First-principles data

## PdPtSi (Pm), +2.25% (001) biaxial strain
DFT (PBEsol) results
average volume per atom: 14 Å3/atom

## Al2InP3 (I-4m2)
PET-MAD-S 1.6+D3(BJ) (machine-learned potential) results
lowest optical phonon frequency at Γ (imaginary shown as negative): 87.84 1/cm

## NaAgCl2 (R3m)
DFT (PBEsol) results
lowest optical phonon frequency at Γ (imaginary shown as negative): 23.74 1/cm
⟨ε∞⟩: 2.957
mean long-wavelength refractive index: 1.720

## wurtzite Si0.5Ge0.5 (P6_3mc)
DFT (r2SCAN) results
average volume per atom: 21 Å3/atom

## Co2GeSi (P21), +4.5% shear strain between [001] and [010]
PET-OMat-S (machine-learned potential) results
E(ε) − E(0): 7.329 meV atom⁻¹
shear stress: 4.457 GPa

## Fe2ScSi3 (I4/mmm)
DFT (PBE) results
maximum atom-resolved spin moment: 1.680 Bohr magnetons

## Sb2Se2Te (R-3m), biaxially strained by +3% in the (0001) plane, cell otherwise fixed
PBE+D3 results
remark: without LO-TO splitting
maximum zone-center phonon frequency (no LO-TO splitting): 175 1/cm

## Ti2HfSi2 (I4/mmm), +2.4% (110) biaxial strain
DFT (PBE) results
average volume per atom: 17 Å3/atom

## ruthenium, biaxially strained by -3.6% in the (11-20) plane, cell otherwise fixed
DFT (r2SCAN) results
density of electronic states g(E) within roughly 0.2 eV on either side of the Fermi level: 0.701 states/eV per atom
mean magnitude of the group velocity on the Fermi surface: 7.296 10⁵ m/s
E(ε) − E(0): 104.2 meV atom⁻¹
average of the two in-plane principal stresses (tension taken as positive): -37.04 GPa

## Ni3CoSi8 (Pmmm), -0.75% (001) biaxial strain
DFT (r2SCAN) results
average volume per atom: 13 Å3/atom

## Ti3TaSi4 (Pmmm)
DFT (PBE) results
density of electronic states g(E) within roughly 0.2 eV on either side of the Fermi level: 0.622 states/eV per atom

## ordered Ca3AsCl1.5Br1.5 (P-4m2)
PET-OMAD-S (machine-learned potential) results
C44: 18.29 GPa

## MoCrO6 (P4/n)
hybrid DFT (HSE06) results
remark: doubtful
calculated band-gap energy: 0.7 eV

## ordered Hf0.5Zr0.5SnS4 (C2/m), +0.5% [010] uniaxial strain
DFT (PBEsol) results
remark: doubtful: the gap is so narrow that the bands may be inverted
CBM effective mass: 0.16 m0

## moissanite-6H (silicon carbide), relaxed from P63mc polymorph 2
DFT (PBE) results
E_form: -0.3 eV/atom
measured: formation enthalpy = -65.2 kJ/mol (6H, 298 K)

## NaMo3Se3 (P63/m), -1.5% biaxial strain in the (11-20) plane, other dimensions held
DFT (PBE) results
E(ε) − E(0): 5.407 meV atom⁻¹
average of the two in-plane principal stresses (tension taken as positive): -2.513 GPa

## SnMnNa2O4 (Pmn2_1)
PBE+U results
net spin moment: 0.6 Bohr magnetons per atom

## ordered In0.5Ga0.5N (P3m1)
GFN1-xTB (tight binding) results
polycrystalline shear modulus in the Voigt-Reuss-Hill approximation: 37.67 GPa
Young's modulus (Voigt–Reuss–Hill average): 98.65 GPa
C11: 137.1 GPa
C12: 59.65 GPa
C13: 54.67 GPa
C33: 165.5 GPa

## gamma-tin nitride
HSE06@PBE results
calculated minimum direct energy gap: 1.199 eV
measured: band gap = 1.6 eV (γ, spinel, direct, approximate)

## MoBaS4 (I4_1/a), -2% [001] uniaxial strain
DFT (r2SCAN) results
strain averaged over the two transverse directions: 0.693 %

## WNbS4 (P-6m2)
rev-vdW-DF2 results
ρ_calc: 6.036 g/cm3
average nearest-neighbor distance: 2.444 Å
lattice constant a: 3.244 Å
unit-cell edge length c: 12.23 Å
⟨dNN⟩ (W site, 6-fold coordination): 2.430 Å

## alpha-gallium phosphate (P3_121), -1.5% strain along [11-20], no Poisson relaxation
DFT (PBE) results
average nearest-neighbor distance: 1.595 Å
shortest O nearest-neighbour distance: 1.546 Å
first-shell O bond distance (max.): 1.547 Å

## γ-silicon nitride (Fd-3m)
DFT (r2SCAN) results
E_form: -1.1 eV/atom
measured: formation enthalpy = -776 kJ/mol, or -1.149 eV/atom (powder, oxide melt drop solution calorimetry)

## NbLi2AsO6 (R3), -1.5% [0001] uniaxial strain
DFT (PBEsol) results
average volume per atom: 10 Å3/atom